Calculated properties

Formula	Symmetry	System	Theory	Atomic volume [Å^3/atom]	expt.
BiMnTe2I	P3m1	-	r²SCAN+rVV10	32.8	-
rhombohedral Ag3S8	R-3	-	r2SCAN meta-GGA	20.7	-
monoclinic ZrP2S7	C2	-	r²SCAN+rVV10	26.4	-
triclinic Na3SrB5O10	P-1	-	r²SCAN+rVV10	11.4	volume 11.75 Å³/atom (200 K, diffraction)
hexagonal Ac3CuSnO7	P6_3	-	r2SCAN meta-GGA	16.3	-
tetragonal Y2Zr2MoH6	I4/mmm	-	DFT (PBEsol)	11.9	-
trigonal Ca3NH	P3m1	-	r²SCAN+rVV10	20.4	-
Cu2CoSiS4	I-42m	-	r2SCAN meta-GGA	17.6	volume 17.87 Å³/atom (diffraction)
tetragonal Cu6P	P4/mmm	-	r2SCAN meta-GGA	12.3	-
2H-WTe2	P63/mmc	-	r²SCAN+rVV10	25.7	-
hexagonal Pt2GaSb	P-6m2	-	r2SCAN meta-GGA	18.9	-
YB3O6	C2/c	-	r²SCAN+rVV10	9.5	-
tetragonal RbInTe2	I4/mcm	-	r²SCAN+rVV10	36.1	-
AuICl2	R3m	-	r²SCAN+D4	31.5	-
CaZnC3	P6/mmm	-	DFT (PBEsol)	13.6	-
K3(CO3)F	R-3c	-	r2SCAN meta-GGA	16.0	volume 16.27 Å³/atom (diffraction)
In2HSe3Cl	Cm	-	r²SCAN+rVV10	27.3	-
tetragonal NaAuZn	P4/nmm	-	DFT (PBE)	22.1	-
tetragonal Ca2InS3	I4/mmm	-	r²SCAN+rVV10	22.7	-
tetragonal Cs3Sn2I2Cl5	I4/mmm	-	r²SCAN+rVV10	37.8	-
Zn2(NO3)Cl3	C2	-	r²SCAN+rVV10	19.1	-
SrAg5	P6/mmm	-	r2SCAN meta-GGA	21.6	volume 21.47 Å³/atom (diffraction)
hexagonal CaPtP	P6_3/mmc	-	r2SCAN meta-GGA	19.9	-
ullmannite-type IrSbSe	P213	-	r²SCAN+rVV10	19.9	-
hexagonal NaCaAs	P-62m	-	r2SCAN meta-GGA	24.2	-
Li4Br3Cl	I-42m	-	r²SCAN+rVV10	23.3	-
cubic NaPtP	P2_13	-	r2SCAN meta-GGA	20.2	-
Cs2K8U5O20	P-1	no spin	r²SCAN+rVV10	18.1	-
Heusler LiPd2Ge	-	-	r2SCAN meta-GGA	13.7	-
LiRh3	Imm2	-	r2SCAN meta-GGA	13.2	-
triclinic Ga2Se5	P-1	-	r²SCAN+D4	26.0	-
monoclinic Ag2GaSe2I	Cc	-	r²SCAN+rVV10	27.7	-